Calculated properties

At the r2SCAN level, hexagonal Zn3SeTe2(10-10) surface in P63mc, No. 186 (3.6 Å film) shows a CBM depth below vacuum of 3.21 eV. According to vdW-DF3-opt1, monoclinic ZrTi2Se6 in C2/m, No. 12 has a calculated Eg of 0.00 eV. According to PBEsol, tetragonal Au5Ag4Zn(101) surface in P4/mmm, No. 123 (11.4 Å film) has an E_vac − EF of 4.73 eV. According to HSE06, trigonal cobalt monoaluminide(11-20) surface in P3m1, No. 156 (4.0 Å film) has a net magnetization of 0.89 Bohr magnetons per atom. According to r2SCAN, a neutral Si vacancy (site 2 of 3) in Zr2Pt3PdSi4 in P-4m2 (40-atom cell, from the pure elements) has an energy of formation of 1.57 eV. According to PET-OMat-S (machine-learned potential), the neutral point defect V(As) (site 2 of 2) in monoclinic Ga6AlP5As2 in Cm, No. 8 (42-atom cell, from the pure elements) has an energy of formation of 2.91 eV. At the LDA level, the point defect Hg(Cu) in monoclinic ordered CuBS1.5Se0.5 in C2, No. 5 (1 in 8) (remark: doubtful: it includes the strain energy of another functional's geometry) shows a substitutional energy of 2.78 eV. At the r2SCAN level, cubic ordered NbCoSi0.25Ge0.75 in P-43m, No. 215 shows a formation energy from the elements of -0.56 eV atom⁻¹. According to HSE06, the neutral point defect V(Sc) in cubic Sc6In2O in Fm-3m, No. 225 (36-atom cell, from the pure elements) (remark: doubtful: it includes the strain energy of another functional's geometry) has an energy of formation of 0.87 eV. At the HSE06 level, tetragonal Cu2InFeSe4(100) surface in I-42m, No. 121 (8.5 Å film) shows a maximum spin magnetic moment on a single atom of 3.791 μB. At the PBEsol level, monoclinic ordered Cs2SnBr1.5Cl0.5I2 in C2/m, No. 12 shows a V/N of 43.9 Å³/atom. At the HSE06 level, the point defect Na(V) in tetragonal lanthanum orthovanadate in I41/amd, No. 141 (1 in 6) (remark: doubtful: two programs disagree under PBEsol) shows a calculated largest spacing between adjacent energy levels near the Fermi level of 2.553 eV, a calculated E_gap (HOMO-LUMO) of 2.553 eV, a total magnetic moment per cell of 2 μB and a maximum spin magnetic moment on a single atom of 0.626 μB. In experiments on undoped LaVO4 (monoclinic monazite, P21/c), the band gap is 3.5 eV (powder). At the EAM (force field) level, tetragonal CoPt5Cu4 in P4/mmm, No. 123 shows a lowest ω_opt(Γ) (< 0 if imaginary) of 39.49 1/cm. According to SOGGA, the point defect Sn(As) (4-fold site) in orthorhombic Ba3PAs in Cmmm, No. 65 (1 in 6) (remark: doubtful: it includes the strain energy of another functional's geometry) has a substitutional energy of 1.36 eV. According to HSE03, tetragonal Ta2NbW5Ge2Si14 in P4mm, No. 99 (far pair) has a N(E) within ~0.4 eV of EF of 0.201 states/eV per atom. At the MACE-MPA-0 (machine-learned potential) level, a neutral Sc-on-Zr antisite in Sc3ZrSn2 in P-4m2 (24-atom cell, from the pure elements) shows an energy of formation of -0.10 eV. According to WC, orthorhombic Ti3Ga(100) surface in Pmmn, No. 59 (6.9 Å film) has an E_vac − EF of 3.88 eV. According to r2SCAN, monoclinic Sc5TiAs6 in C2/m, No. 12 has a N(E) within ~0.4 eV of EF of 0.299 states/eV per atom. According to PBEsol, S substituting for Se in Nb3MnSe6 in P6322 (1 in 24) has a N(E) within ~0.4 eV of EF of 0.406 states/eV per atom, a degree of spin polarisation around EF of 50.21 %, a total magnetic moment per cell of 16.63 μB and a maximum spin magnetic moment on a single atom of 3.755 μB. At the PBEsol level, Cu3CaYS4 in P-43m shows an effective mass of electrons of 0.26 m₀. At the PBEsol level, orthorhombic MgLaNO in Pca21, No. 29 shows a polycrystalline shear wave velocity of 2.710 km s⁻¹ and a ΘD (elastic) of 362.8 K. According to BLYP, the point defect Li(Hf) in rocksalt hafnium(III) nitride in Fm-3m, No. 225 (12.5% Li) has a N(E) within ~0.4 eV of EF of 0.217 states/eV per atom. At the PBEsol+DMFT level, C15 NbCo2 in Fd-3m, No. 227 shows a maximum dynamically screened moment of a d shell in the paramagnetic state of 0.257 μB and a maximum instantaneous local moment of a d shell of 1.755 μB. At the PBEsol level, the point defect Fe(V) (8-fold site) in tetragonal V3Ag2 in I4/mmm, No. 139 (1 in 15) shows a N(E) within ~0.4 eV of EF of 0.970 states/eV per atom. At the PBEsol level, the point defect As(O) (next to 1 W) in huanzalaite (magnesium wolframate) (1 in 16) shows a substitutional energy of 7.35 eV. At the AM05 level, Ir substituting for Rh in RuRhAl2 in Fm-3m (1 in 8) (remark: doubtful: it includes the strain energy of another functional's geometry) shows a substitutional energy of 0.23 eV. At the optB88-vdW level, Au substituting for Al in B2 IrAl in Pm-3m (1 in 16) shows a N(E) within ~0.4 eV of EF of 0.215 states/eV per atom. According to HSE06, tetragonal TiVMoCo(110) surface in P4mm, No. 99 (10.6 Å film) has a calculated Eg of 0.00 eV. According to PBEsol, the neutral point defect Mg(Y) in trigonal Mg3Y3Au2Cu in P31m, No. 157 (27-atom cell) has a N(E) within ~0.4 eV of EF of 0.736 states/eV per atom. According to optB88-vdW, the (001) surface of BaPt4Si4 in I4/m (4.6 Å film) (remark: doubtful) has a N(E) within ~0.2 eV of EF of 0.365 states/eV per atom. According to HSE06, the (010) surface of Be2HgZnS4 in Cm (9.2 Å film) has a specific surface energy of 0.22 J m⁻². According to rVV10, a sheet of monoclinic Bi2Sb4S3Te6 in Cm, No. 8 (2 layers) has an effective mass of electrons of 0.12 m₀.